At the DFT-r2SCAN level, tetragonal MgScTi<sub>4</sub>Ni<sub>6</sub> (space group I4/mmm, tetragonal) (under uniaxial strain of -1.6% in the [110] direction) shows an electronic density of states near the Fermi level (within about 0.4 eV) of 0.924 states/eV per atom, a total energy per atom referenced to zero strain of 1.145 meV/atom and a uniaxial stress (+ tensile, − compressive) of -1.698 GPa.

At the DFT-PBEsol level, orthorhombic LiCuZnHfS<sub>4</sub> (space group P222, orthorhombic) (under uniaxial strain of -2% in the [010] direction) shows an average electron effective mass of 0.49 mₑ.

At the DFT-HSE06 level, monoclinic ordered Mg<sub>0.5</sub>Hg<sub>0.5</sub>Se<sub>0.75</sub>S<sub>0.25</sub> (space group Pm, monoclinic) shows a volume per atom of 26.9 A^3/atom.

At the MACE-MPA-0+D3(BJ) (machine-learned potential) level, orthorhombic AuSbS<sub>2</sub> (space group Pnma, orthorhombic) shows a volume per atom of 23.0 A^3/atom.

At the rVV10 level, monoclinic C<sub>7</sub>H<sub>8</sub>Se (space group P2<sub>1</sub>, monoclinic) (under an applied pressure of 2 GPa) shows a volume per atom of 9.3 A^3/atom.

According to DFT (LDA), cubic MnCuCoAl (space group F-43m, cubic) has a heat of formation of -0.12 eV/atom.

According to DFT-PBEsol, rhombohedral ordered Ge<sub>0.8</sub>Sn<sub>0.2</sub>S<sub>0.8</sub>Te<sub>0.2</sub> (space group R3m, rhombohedral) has a volume per atom of 21.5 A^3/atom.

According to DFT-PBEsol, zincblende CdS (remark: without LO-TO splitting) has a maximum zone-center phonon frequency (no LO-TO splitting) of 235 cm⁻¹. In the lab, CdS (F-43m) shows a highest zone-centre phonon of 246 cm⁻¹ (film, 4.1 nm, 100 K, in situ resonant Raman).

At the N12 level, KSbF6 (space group R-3) shows a polycrystalline shear modulus in the Voigt-Reuss-Hill approximation of 5.30 GPa, an aggregate Young's modulus Y (VRH) of 13.77 GPa, a C11 of 20.06 GPa, a C12 of 9.62 GPa and a C13 of 5.60 GPa.

According to DFT-r2SCAN, tetragonal Ru<sub>4</sub>IrRhSi<sub>2</sub> (space group P-4m2, tetragonal) has a volume per atom of 13.7 A^3/atom.

At the HSE06+D3(BJ) level, triclinic Hf<sub>4</sub>ZrTiS<sub>2</sub>Se<sub>10</sub> (space group P1, triclinic) (+2% biaxial strain parallel to (001)) shows a calculated smallest valence-to-conduction band gap at the same k-point of 1.102 eV.

According to PET-OMat-S (machine-learned potential), orthorhombic Mg<sub>2</sub>Cu<sub>5</sub>O<sub>7</sub> (space group Imm2, orthorhombic) (remark: doubtful: it relaxed to a cell whose proportions differ from the given one's by over 8%) has a bulk modulus of 128 GPa.

According to DFT-PBEsol, Pt3AgCu4 (space group Pmm2) (-2% uniaxial strain along [010]) has a volume per atom of 13.5 A^3/atom.

According to vdW-DF3-opt2, monoclinic Ga<sub>3</sub>Al<sub>3</sub>Sb<sub>2</sub>PAs<sub>3</sub> (space group Cm, monoclinic) (under uniaxial strain of +1.5% in the [100] direction) has a calculated smallest valence-to-conduction band gap at the same k-point of 0.931 eV.

At the DFT-HSE06 level, monoclinic ordered Hf<sub>0.75</sub>Zr<sub>0.25</sub>PdGe (space group Pm, monoclinic) (-1% biaxial strain parallel to (001)) shows a total energy per atom referenced to zero strain of 3.241 meV/atom and an average in-plane normal stress (+ tensile, − compressive) of -3.091 GPa.

At the SevenNet-l3i5 (machine-learned potential) level, tetragonal Mg<sub>4</sub>MnPd<sub>5</sub> (space group P4/mmm, tetragonal) (remark: not the ground state) shows a polycrystalline shear modulus in the Voigt-Reuss-Hill approximation of 28.23 GPa, an aggregate Young's modulus Y (VRH) of 78.52 GPa, a C11 of 148.4 GPa, a C12 of 97.85 GPa, a C13 of 112.0 GPa and a C33 of 138.9 GPa.

According to SevenNet-0+D3(BJ) (machine-learned potential), rhombohedral CdSnO<sub>3</sub> (space group R-3c, rhombohedral) (+1% biaxial strain parallel to (0001)) has a total energy per atom referenced to zero strain of 2.575 meV/atom and an average in-plane normal stress (+ tensile, − compressive) of 3.251 GPa.

At the DFT-PBEsol level, Sc5Zn4Al (space group P4/mmm) shows an electronic density of states near the Fermi level (within about 0.2 eV) of 0.838 states/eV per atom, a polycrystalline shear modulus in the Voigt-Reuss-Hill approximation of 48.24 GPa, an aggregate Young's modulus Y (VRH) of 121.3 GPa, a C11 of 117.4 GPa, a C12 of 64.49 GPa and a C13 of 69.23 GPa.

At the DFT-HSE06 level, tetragonal LuAgS<sub>2</sub> (space group I4<sub>1</sub>md, tetragonal) shows a calculated smallest valence-to-conduction band gap at the same k-point of 3.147 eV and a m<sub>h</sub>* (harmonic average over directions) of 0.533 mₑ.

At the rev-vdW-DF2 level, trigonal NbTi<sub>3</sub>Se<sub>6</sub>Te<sub>2</sub> (space group P3m1, trigonal) shows a volume per atom of 23.3 A^3/atom.

According to DFT-r2SCAN, orthorhombic Ir<sub>2</sub>Rh<sub>4</sub>Al<sub>3</sub>Ge<sub>3</sub> (space group Pmmm, orthorhombic) has a volume per atom of 13.8 A^3/atom.

According to SevenNet-0+D3(BJ) (machine-learned potential), orthorhombic Cs<sub>2</sub>CdSe<sub>2</sub> (space group Ibam, orthorhombic) has a bulk modulus of 16 GPa.

According to DFT-r2SCAN, orthorhombic Hf<sub>3</sub>Co<sub>2</sub>Ni<sub>2</sub>Si<sub>5</sub> (space group Pmm2, orthorhombic) (under an applied pressure of 8 GPa) has a maximum distance from Si to its first-shell neighbors of 3.071 Å and a volume change of -4.302 %.

According to DFT-r2SCAN, trigonal Ba<sub>2</sub>PbS<sub>3</sub> (space group P-3m1, trigonal) (P3m1 chemical order, 33% hetero-pairs) has a volume per atom of 30.9 A^3/atom.